First-principles data

SnO (P-43m) | PBE | volume: 25.0 Å³ per atom; vs measured: SnO (P4/nmm): volume = 18.13 Å³/atom (296 K, diffraction)